the Mg-Cu compound MgCu$_{2}$ (P6/mmm) was studied in PET-OMat-S (machine-learned potential), where its average volume per atom equals 14 Å³ per atom. Experiment gives MgCu2 (Fd-3m) a volume of 14.42 Å³/atom (diffraction).
Within optB88-vdW, the Cu-Mg-Pd-Sn compound CuMgPdSn (F-43m) is found to have an average volume per atom of 17 Å³ per atom.
rock salt PbTe was studied in LDA, where its average volume per atom equals 32 Å³ per atom. When it is measured, the volume is 29.18 Å³/atom (diffraction).
the cadmium sulfide CdS (P6$_{3}$/mmc) was studied in r2SCAN+D4, where its average volume per atom equals 20 Å³ per atom. As measured, CdS (F-43m) has a volume of 24.81 Å³/atom (diffraction).
the gallium nitride GaN (external pressure of 6 GPa) was studied in AM05, where its average volume per atom equals 11 Å³ per atom. As measured, GaN (P63mc) at ambient pressure has a volume of 11.52 Å³/atom (diffraction).
Within r2SCAN, niningerite (MgS) (ε_[001] = +1%, uniaxial) is found to have an average volume per atom of 18 Å³ per atom. In the lab, unstrained MgS (Fm-3m) shows a volume of 17.61 Å³/atom (diffraction).
HfZrCN (P3m1) was studied in r2SCAN, where its average volume per atom equals 12 Å³ per atom.
ilmenite CdTiO$_{3}$ (R-3) was studied in optB88-vdW, where its average volume per atom equals 12 Å³ per atom. As measured, it has a volume of 11.85 Å³/atom (diffraction).
Within LDA, Ag is found to have an average volume per atom of 16 Å³ per atom. In the lab, Ag (Fm-3m) shows a volume of 16.87 Å³/atom (diffraction).
Pt was studied in PBE, where its average volume per atom equals 16 Å³ per atom. In experiments on it, the volume is 15.09 Å³/atom (diffraction).
the Ag-Mo compound AgMo (Cmme) was studied in r2SCAN, where its average volume per atom equals 17 Å³ per atom.
Within PET-OMAD-S+D3(BJ) (machine-learned potential), the beryllium telluride BeTe (F-43m) is found to have an average volume per atom of 21 Å³ per atom.
Within PBEsol, Pt2Ga3 (P-3m1) (-0.75% biaxial strain in the (0001) plane) is found to have an average volume per atom of 16 Å³ per atom. As measured, unstrained Pt2Ga3 (P-3m1) has a volume of 15.95 Å³/atom (diffraction).
CoRu3Al4 (Im-3m) was studied in PET-OMAD-S (machine-learned potential), where its average volume per atom equals 13 Å³ per atom.
Within PET-OMat-S (machine-learned potential), PbSb2O6 (P-31m) is found to have an average volume per atom of 15 Å³ per atom. As measured, it has a volume of 14.49 Å³/atom (diffraction).
Nb was studied in PBE, where its average volume per atom equals 18 Å³ per atom. In experiments on it, the volume is 18.56 Å³/atom (diffraction).